Compound & Symmetry & System & Theory & Remark & Theoretical band gap [eV] & experimental value \\
\hline
VFe8 & I4/mmm & - & PBEsol+DMFT & - & 0.0 & - \\
ScPt₂Cd & #123 & under 20 GPa pressure & r²SCAN & - & 0.0 & - \\
Ba₂BiNbO₆ & #87 & lattice parameters set to Ba₂TlNbO₆ values & LAK & - & 2.5 & Ba2BiNbO6 (double perovskite, R-3): band gap = 2.8 eV (film, 300 K, UV-vis-NIR absorption) \\
InSb & #63 & sheared by +4.5% between the [010] and [100] axes & TM & doubtful: it relaxed to a cell whose proportions differ from the given one's by over 8% & 0.0 & unstrained InSb (sphalerite, F-43m): band gap = 0.17 eV (300 K, direct) \\
Tl₂RhF₆ & #225 & -1% uniaxial deformation along [110] & r²SCAN & doubtful: the gap is so narrow that the bands may be crossed or inverted & 0.1 & - \\
Cr₃Zn₃O₈ & #166 & - & HSE06 & - & 0.0 & - \\
Co₅Cu₂ & #71 & - & HSE06 & - & 0.0 & - \\
Ca₂AgCuAs₂ & #187 & - & HSE06 & - & 0.6 & - \\
scheelite SrWO₄ & - & sheared by +4.5% between the [001] and [100] axes & evGW0@PBEsol & - & 7.1 & - \\
Ag₂SnSe₃ & #36 & biaxial ε_∥ = -4.5%, (001) plane & HSE06 & doubtful: the k-points may have missed a band edge, or a crossing of bands & 0.5 & unstrained Ag2SnSe3 (phase not stated): band gap = 0.84 eV (77 K, photoelectric measurements) \\
LuCuSSe & C2/m & - & r²SCAN & - & 1.6 & - \\
Ta₂Nb₂Ru₅Co & #8 & Cm ordering, 60% unlike pairs & HSE06 & - & 0.0 & - \\
PbCdSn2SeS3 & Cm & - & HSE12s & - & 0.7 & - \\
TiPt₂Se₃Te₃ & #157 & biaxial ε_∥ = +2.4%, (0001) plane & r2SCAN-L & - & 0.0 & - \\
Hg₃HfSe₂Br₆ & #14 & sheared by +1.12% between the [100] and [010] axes & r2SCAN50 & - & 5.7 & - \\
BiF₃ & #63 & - & HSE06+D3 & - & 6.4 & - \\